CuNb2 in P63/mmc, at a pressure of 20 GPa by mBEEF → mean density of states in a window of roughly ±0.2 eV centred on EF 0.784 states/eV per atom
NiRuCo4 in P-6m2 by r2SCAN+rVV10 → mean density of states in a window of roughly ±0.2 eV centred on EF 0.786 states/eV per atom, spin polarisation near the Fermi level -40.27 %, max. atomic spin moment ms 1.895 Bohr magnetons
NiCoZr2 in Amm2 by PBEsol → mean density of states in a window of roughly ±0.2 eV centred on EF 0.833 states/eV per atom, mean Fermi velocity ⟨vF⟩ 3.080 10⁵ m/s
UGeTe in I4/mmm by LDA → mean density of states in a window of roughly ±0.2 eV centred on EF 2.180 states/eV per atom, spin polarisation near the Fermi level 75.03 %, max. atomic spin moment ms 1.470 Bohr magnetons [experimental value: ordered moment 1.5 μB (for U, 4 K, neutron powder diffraction)]